Calculated properties

In experiments on unstrained FePd3 (AuCu3 type, Pm-3m), the ordered moment is 2.73 μB (for Fe, literature value, atomic order possibly incomplete). Calculations on L12 FePd3 (+2.4% biaxial strain in the (110) plane, other dimensions held) with PBEsol yield a N(E) within ~0.2 eV of E_F of 0.943 states/eV per atom, a ⟨v_F⟩ of 2.875 10⁵ m/s, a spin polarization P close to the Fermi level of -48.15 %, a maximum atom-resolved spin moment of 3.292 μ_B, an elastic strain energy of 21.22 meV/atom and a mean in-plane normal stress in the tension-positive convention of 9.631 GPa.

Calculations on TiNbN2 in C2/m (+1.6% uniaxial strain along [100]) with PET-OMAD-S (machine-learned potential) yield an elastic strain energy of 2.261 meV/atom and a tension-positive uniaxial stress of 4.565 GPa.

Calculations on SnCd2Se3 in I4/mmm, tetragonal (-2.4% biaxial strain in the (100) plane) with PBE yield a N(E) within ~0.2 eV of E_F of 0.171 states/eV per atom, an elastic strain energy of 8.764 meV/atom and a mean in-plane normal stress in the tension-positive convention of -2.254 GPa.

Calculations on Hf8O13 in R-3, rhombohedral (-0.8% biaxial strain in the (10-10) plane) with PBE yield a c-axis length of 14.82 Å, a density of 9.217 g cm⁻³, a ⟨d_NN⟩ of 2.078 Å, a distance from hafnium to the closest atom in its first coordination shell of 1.991 Å, a first-shell Hf bond distance (max.) of 2.238 Å and a strain perpendicular to the (10-10) plane of 0.807 %.

Calculations on SrCa3Cr4O12 in Pm, monoclinic with r2SCAN yield a maximum atom-resolved spin moment of 1.950 μ_B.

Calculations on SnGeSi2O8 in Pm with LDA yield a hole effective mass m_h* harmonically averaged over directions of 1.382 m₀.

With SevenNet-0 (machine-learned potential), we obtain for ZnSiO3 in Ibam, orthorhombic (+0.5% uniaxial strain along [010]) (remark: doubtful) an elastic strain energy of 0.043 meV/atom and a tension-positive uniaxial stress of 0.174 GPa.

With PBEsol, we obtain for Pb4SSe3 in P4/mmm (-4.5% uniaxial strain along [001]) an a-axis length of 4.287 Å, a c-axis length of 11.59 Å, a density of 8.556 g cm⁻³, a ⟨d_NN⟩ of 2.882 Å, a distance from lead to the closest atom in its first coordination shell of 2.839 Å and a first-shell Pb bond distance (max.) of 3.032 Å.

Calculations on CaMoO3 in Cmcm (-4.5% biaxial strain in the (001) plane) with PBEsol yield a computed band gap of 0.00 eV.

With SevenNet-0 (machine-learned potential), we obtain for Mn3Pt in P-4m2, tetragonal (-0.75% biaxial strain in the (001) plane) (remark: doubtful) an elastic strain energy of 0.818 meV/atom and a mean in-plane normal stress in the tension-positive convention of -1.429 GPa.

With PBEsol, we obtain for Sc4Ir7Co in C2/m, monoclinic a wavenumber of the lowest-lying optical phonon at the Brillouin zone centre (negative if imaginary) of -45.39 cm-1.

With PBEsol, we obtain for LaBi3O8 in Cm, monoclinic a volume of 14.9 Å³ per atom.

With PBE, we obtain for Hg2BeSeTe2 in I-4m2 an E_form of -0.19 eV atom⁻¹.

Calculations on MgZnSe2 in P3m1, trigonal with PET-OMat-S+D3(BJ) (machine-learned potential) yield a volume of 24.3 Å³ per atom.

With SevenNet-l3i5 (machine-learned potential), we obtain for rhombohedral BiFeO3 in R3c, rhombohedral a wavenumber of the lowest-lying optical phonon at the Brillouin zone centre (negative if imaginary) of 82.91 cm-1.

Calculations on a sheet of CdGeCl6 with PBE yield an EA of 5.22 eV.

Calculations on Al4P3Sb in Cm (+3.6% shear strain between [010] and [001]) with r2SCAN yield a ⟨d_NN⟩ of 2.397 Å, a distance from antimony to the closest atom in its first coordination shell of 2.569 Å and a first-shell Sb bond distance (max.) of 2.631 Å.

Calculations on SnMoS2Se2 in P3m1, trigonal with rev-vdW-DF2 yield an a-axis length of 3.551 Å, a c-axis length of 12.07 Å, a density of 5.501 g cm⁻³ and a ⟨d_NN⟩ of 2.552 Å.

Calculations on SnWO5 in Pm, monoclinic with PBEsol yield a volume of 13.6 Å³ per atom.

In the lab, SiO2 (P6222) shows a volume of 13.23 Å³/atom (diffraction). Calculations on SiO2 in P6222, hexagonal with PW91 yield a volume of 14.0 Å³ per atom.

Calculations on Fe3NiB4 in Imm2, orthorhombic (+1.2% biaxial strain in the (010) plane) with PBEsol yield a N(E) within ~0.2 eV of E_F of 0.536 states/eV per atom, a spin polarization P close to the Fermi level of -54.49 %, a maximum atom-resolved spin moment of 1.402 μ_B, an elastic strain energy of 3.221 meV/atom and a mean in-plane normal stress in the tension-positive convention of 5.504 GPa.

Calculations on CSi5 in P31m, trigonal with GFN1-xTB (tight binding) yield a volume of 17.9 Å³ per atom.

Measurements on Si0.75Ge0.25 (diamond-type random alloy, Fd-3m) find a highest zone-centre phonon of 502 cm⁻¹ (film, 300 K, Raman scattering). With PBEsol, we obtain for GeSi3 in C2, monoclinic (-1.5% biaxial strain in the (001) plane) (remark: without LO-TO splitting) a top zone-centre optical mode of 527 cm-1.

Experimentally, unstrained Se (P3121) has a volume of 26.10 Å³/atom (diffraction). With revPBE+D3(BJ), we obtain for Se in P3121 (-2.4% biaxial strain in the (0001) plane) a volume of 22.3 Å³ per atom.

As measured, unstrained PbTiO3 (I4/m) has a volume of 14.65 Å³/atom (293 K, diffraction). Calculations on pre-perovskite PbTiO3 in I4/m (-1% uniaxial strain along [001]) with PBE yield a volume of 15.3 Å³ per atom.

Calculations on InAlSe3 in P63/mmc, hexagonal with PET-OMAD-S (machine-learned potential) yield an elastic modulus C44 of 33.57 GPa, a VRH Poisson's ratio of 0.357, a longitudinal wave velocity of the polycrystalline aggregate of 4.241 km s⁻¹, an isotropic aggregate V_S of 1.997 km s⁻¹ and a Debye temperature (elastic) of 232.0 K.

With EAM (force field), we obtain for WMo in Cmme (at 12 GPa) (remark: without LO-TO splitting) a top zone-centre optical mode of 288 cm-1.

With PET-OMat-S (machine-learned potential), we obtain for DyFePd4 in P-6m2 an E_form of -0.37 eV atom⁻¹.

With MACE-MPA-0 (machine-learned potential), we obtain for TaNbAsP in Pmm2, orthorhombic (+1.5% biaxial strain in the (001) plane) a volume of 16.8 Å³ per atom.

Calculations on HfS2 in Fd-3m, cubic (+1% biaxial strain in the (111) plane) with PET-MAD-S 1.6+D3(BJ) (machine-learned potential) yield a volume of 23.0 Å³ per atom.

With PBEsol, we obtain for In2Ga4NSb5 in P3m1, trigonal an E_form of 0.12 eV atom⁻¹.

Calculations on YIn2N3 in Immm, orthorhombic with HSE06 yield a computed direct gap E_g,dir of 1.453 eV.